First-principles data

| compound | symmetry | system | measured | functional | result |
|---|---|---|---|---|---|
| trigonal TiSi2C3 | P3m1, No. 156 | on the lattice of TaSi2C3 | - | HSE | min. optical phonon freq. at Γ (imag. as negative) 142.5 cm^-1 |
| hexagonal LaAlO3 | P63/mmc, No. 194 | - | LaAlO3 (R-3c): refractive index = 2 (at 1240 nm, spectroscopic ellipsometry); LaAlO3 (perovskite, R-3c): electronic permittivity = 4.51 (single crystal, FTIR reflectivity with factorized TO-LO fit) | r²SCAN | min. optical phonon freq. at Γ (imag. as negative) -76.31 cm^-1; one-third of the trace of the high-frequency dielectric tensor 3.765; directionally averaged long-wavelength refractive index 1.940; refractive index difference ne − no -0.048 |
| rhombohedral Mg2BiN | R-3m, No. 166 | - | - | DFT-LDA | min. optical phonon freq. at Γ (imag. as negative) 42.43 cm^-1 |
| TaW2Si6 | C222 | - | - | GGA-PBEsol | min. optical phonon freq. at Γ (imag. as negative) 142.5 cm^-1; e-ph coupling constant 0.281; electron mean free path at 300 K 8.107 nm |
| LaYCu2S4 | P-3m1 | +1.5% biaxial strain in the (11-20) plane, other dimensions held | - | GGA-PBEsol | min. optical phonon freq. at Γ (imag. as negative) 15.02 cm^-1; one-third of the trace of the high-frequency dielectric tensor 5.652; directionally averaged long-wavelength refractive index 2.377 |
| tetragonal CsCaH2F | P4/mmm, No. 123 | - | - | r²SCAN | min. optical phonon freq. at Γ (imag. as negative) 95.64 cm^-1; one-third of the trace of the high-frequency dielectric tensor 2.896; directionally averaged long-wavelength refractive index 1.702; refractive index difference ne − no -0.009 |
| tetragonal SrRu2GeAs | I4mm, No. 107 | - | - | HISS | min. optical phonon freq. at Γ (imag. as negative) 119.6 cm^-1 |
| triclinic Sc4La3BiO12 | P1, No. 1 | +2% biaxial strain in the (001) plane | - | r²SCAN | min. optical phonon freq. at Γ (imag. as negative) 42.70 cm^-1; one-third of the trace of the high-frequency dielectric tensor 4.802; directionally averaged long-wavelength refractive index 2.191 |
| rhombohedral BaB2HfO6 | R-3c, No. 167 | - | - | r²SCAN | min. optical phonon freq. at Γ (imag. as negative) 49.11 cm^-1; one-third of the trace of the high-frequency dielectric tensor 3.196; directionally averaged long-wavelength refractive index 1.788; refractive index difference ne − no -0.130 |
| Si5Sn | P3m1 | - | - | PET-OMAD-S (machine-learned potential) | min. optical phonon freq. at Γ (imag. as negative) 57.84 cm^-1 |
| tetragonal NbAuAl2 | P4/mmm, No. 123 | -2% biaxial strain in the (100) plane | - | HSE | min. optical phonon freq. at Γ (imag. as negative) 92.44 cm^-1 |
| ZnPbSn2P3Sb | P1 | +1% biaxial strain in the (100) plane | - | r²SCAN | min. optical phonon freq. at Γ (imag. as negative) 56.32 cm^-1 |